CaPb2SnTe4 in P4/mmm (-2.4% biaxial strain in the (001) plane) was studied in DFT (PBEsol), where its frequency of the lowest Γ-point optical mode (negative values denote imaginary frequencies) equals 24.48 cm⁻¹.
Within PET-MAD-S 1.6+D3(BJ) (machine-learned potential), KBiO2 in C2/c (+2% biaxial strain in the (010) plane) is found to have an average volume per atom of 18.9 Å3/atom. Experiment gives unstrained KBiO2 (C2/c) a volume of 18.92 Å³/atom (diffraction).